Calculated properties

Crystal; Space group; Case; Theory; Remark; Highest-frequency Γ mode without LO–TO splitting [cm⁻¹]; experiment
Sc5Nb2O12; C2/m; in the unit cell of La5Nb2O12; MACE-MPA-0 (machine-learned potential); without LO-TO splitting; 664; -
ordered AlSb0.25As0.75; P21; -; r2SCAN meta-GGA; without LO-TO splitting; 353; -
Sc4As3S; Cmmm; -; DFT-LDA; without LO-TO splitting; 293; -
TiPt2Ga; P63/mmc; -; SevenNet-l3i5 (machine-learned potential); without LO-TO splitting; 217; -
SrLaAg2Pb2; P-3m1; -; HSE06 hybrid DFT; without LO-TO splitting; 133; -
chalcopyrite CdSnAs2; I-42d; -; DFT-LDA; without LO-TO splitting; 232; -
MgTa2O6; P42/mnm; +1.6% uniaxial strain along [110], other dimensions held; r2SCAN meta-GGA; without LO-TO splitting; 878; -
In5PAsSb3; R3m; -; PET-OMat-S (machine-learned potential); without LO-TO splitting; 280; -
Na2YKI5Br; P1; in the unit cell of Na2YAgI5Br; PET-OMat-S (machine-learned potential); without LO-TO splitting; 180; -
AuCd; Pnma; -; MACE-MPA-0 (machine-learned potential); without LO-TO splitting; 136; -
Mg5S3SeTe; Imm2; +2.25% shear, axes [100] and [010]; DFT (PBEsol); without LO-TO splitting; 371; -
NbTi5C6; P-3m1; uniaxial [0001] strain of +1.5%; DFT (PBEsol); without LO-TO splitting; 717; -
Mg2ZnN2; I4/mmm; -; r2SCAN meta-GGA; without LO-TO splitting; 739; -
ordered HgS0.4Te0.6; R3m; -; Stillinger-Weber (force field); without LO-TO splitting; 324; -
LiAlS2; R-3m; -; HSE06 hybrid DFT; without LO-TO splitting; 615; -
Mg2Cd2SeTe3; Amm2; -; PET-OMat-S (machine-learned potential); without LO-TO splitting; 263; -
MgIrZn; Imma; -; PET-OMat-S (machine-learned potential); without LO-TO splitting; 318; -
ordered InP0.25Sb0.75; R3m; under biaxial strain of -4.5% in the (0001) plane; DFT (PBEsol); without LO-TO splitting; 304; -
Zr3VO; Pm-3m; -; PET-OMat-S (machine-learned potential); without LO-TO splitting; 491; -
2H-Ge; -; under biaxial strain of +1.2% in the (11-20) plane; SevenNet-l3i5 (machine-learned potential); without LO-TO splitting; 219; unstrained Ge (4-layer polytype, P63/mmc): highest zone-centre phonon = 299 cm⁻¹ (powder, Raman)
CaMgPH; P4/nmm; -; DFT (PBEsol); without LO-TO splitting; 915; -
Ti2AgNiAl2; P-6m2; -; PET-OMat-S (machine-learned potential); without LO-TO splitting; 337; -
Cu2NiCo; P4/mmm; -; DFT (PBEsol); without LO-TO splitting; 285; -
CdAu2F8; C2/m; -; r²SCAN+rVV10; without LO-TO splitting; 602; -
Mg2SnHg3Se3Te3; Cm; -; PET-MAD-S 1.6 (machine-learned potential); without LO-TO splitting; 273; -
PbSiO4; P2/c; -; r2SCAN meta-GGA; without LO-TO splitting; 819; -
GeTe2; Fdd2; +3% biaxial strain in the (001) plane; DFT (PBEsol); without LO-TO splitting; 245; -
RaCaSe2; R-3m; -; PET-MAD-S 1.6 (machine-learned potential); without LO-TO splitting; 216; -
ordered Al1.5In0.5S3; R3; in the unit cell of Sc3InS6; r2SCAN meta-GGA; without LO-TO splitting; 316; -
ordered Ga0.4Al0.6N; I4/mmm; at 6 gigapascals; DFT (PBEsol); without LO-TO splitting; 784; -
Sr2AgAuO4; C2/m; under biaxial strain of +1% in the (100) plane; PET-OMat-S (machine-learned potential); without LO-TO splitting; 533; -
Ag2CdSnS4; Pm; uniaxial [100] strain of +4.5%; DFT (PBEsol); without LO-TO splitting; 336; -